Calculated properties

Crystal	Space group	Case	experimental value	Method	Remark	Result
orthorhombic Pb$_3$C$_2$Ge	Imm2, orthorhombic	-	-	optB88-vdW	-	density of states N(E) averaged over approximately E$_F$ ± 0.2 eV 0.169 states/eV per atom
tetragonal Na$_2$NiCoAs$_2$	P$\bar{4}$m2, tetragonal	-	-	DFT-PBE	-	density of states N(E) averaged over approximately E$_F$ ± 0.2 eV 0.666 states/eV per atom; spin polarization near the Fermi level -1.06 %; largest atomic spin magnetic moment 1.120 Bohr magnetons
HgSiN2	P3m1	at 10 GPa	-	r²SCAN+D3(BJ)	doubtful	density of states N(E) averaged over approximately E$_F$ ± 0.2 eV 0.059 states/eV per atom
tetragonal Hf$_3$BC$_2$	I4/mmm, tetragonal	at 12 GPa	-	DFT-PBE	-	density of states N(E) averaged over approximately E$_F$ ± 0.2 eV 0.259 states/eV per atom
SrMn2As2	P-3m1	+1.6% biaxial strain in the (0001) plane, other dimensions held	-	DFT-PBE	doubtful	density of states N(E) averaged over approximately E$_F$ ± 0.2 eV 0.174 states/eV per atom
monoclinic ordered IrGe$_{0.25}$Si$_{0.75}$	Pm, monoclinic	-	-	DFT-PBE	-	density of states N(E) averaged over approximately E$_F$ ± 0.2 eV 0.494 states/eV per atom
TaC	F-43m	-	TaC (Fm-3m): shear modulus 216 GPa (room-temperature experiment of Brown et al. 1966), Young's modulus 560 GPa	DFT-PBE	-	density of states N(E) averaged over approximately E$_F$ ± 0.2 eV 0.351 states/eV per atom; ⟨v$_F$⟩ 7.030 10⁵ m/s; Voigt–Reuss–Hill shear modulus 85.57 GPa; polycrystalline Young's modulus (Hill) 228.1 GPa; energy relative to the rock-salt phase 543.1 meV/atom
tetragonal PtRhAl$_4$	P4/mmm, tetragonal	-	-	DFT (LDA)	-	density of states N(E) averaged over approximately E$_F$ ± 0.2 eV 0.432 states/eV per atom